{"compound": "Ca2AlF8", "space_group": "C2/m", "method": "r2SCAN", "computed band gap [eV]": 0.0}
{"compound": "Sc2SbAsO6", "space_group": "Pm", "method": "HSE06", "computed band gap [eV]": 5.0}
{"compound": "BaMgAuGa2", "space_group": "Imm2", "method": "HISS+SOC", "computed band gap [eV]": 0.0}
{"compound": "Ta3Nb8", "space_group": "C2/m", "method": "HSE06", "computed band gap [eV]": 0.0}
{"compound": "ZrIn2 (001)", "space_group": "I41/amd", "system": "d_slab = 20.3 Å", "method": "HSE06", "computed band gap [eV]": 0.0}
{"compound": "TaPd2", "space_group": "I4/mmm", "system": "(001) surface, 8.4 Å film", "method": "HSE06", "computed band gap [eV]": 0.0}
{"compound": "GaAlSb2 (100)", "space_group": "Pmn21", "system": "d_slab = 4.3 Å", "method": "rev-vdW-DF2", "computed band gap [eV]": 1.4}
{"compound": "PdZnIn4 (101)", "space_group": "P4/mmm", "system": "d_slab = 7.4 Å", "method": "r2SCAN", "computed band gap [eV]": 0.0}
{"compound": "ZrAg4", "system": "(001)-oriented slab, ~14 Å thick ({110} of the parent cubic lattice)", "method": "MS0", "computed band gap [eV]": 0.0}
{"compound": "LaBiFe2O6", "space_group": "R32", "method": "MS-PBEl", "computed band gap [eV]": 0.0, "measured": "LaBiFe2O6 (orthorhombic perovskite, Pnma): band gap = 2.17 eV (ceramic, UV-Vis-NIR diffuse reflectance)"}
{"compound": "PdNi3 (10-10)", "space_group": "R-3m", "system": "d_slab = 5.2 Å", "method": "HSE06", "computed band gap [eV]": 0.0}
{"compound": "TiIr2Ga", "space_group": "I4/mmm", "method": "HSE06", "computed band gap [eV]": 0.0}
{"compound": "In2Ga3N3As2 (010)", "space_group": "Cm", "system": "d_slab = 5.4 Å", "method": "PBEsol", "computed band gap [eV]": 0.8}
{"compound": "Li8Pb3 (110)", "space_group": "C2/m", "system": "d_slab = 8.1 Å", "method": "PBEsol", "computed band gap [eV]": 0.0}
{"compound": "Al5In2GaSb4As4", "space_group": "P1", "method": "HISS+SOC", "computed band gap [eV]": 0.8}
{"compound": "potassium niobate (10-11)", "space_group": "R-3", "system": "d_slab = 9.1 Å", "method": "HSE06", "computed band gap [eV]": 5.5}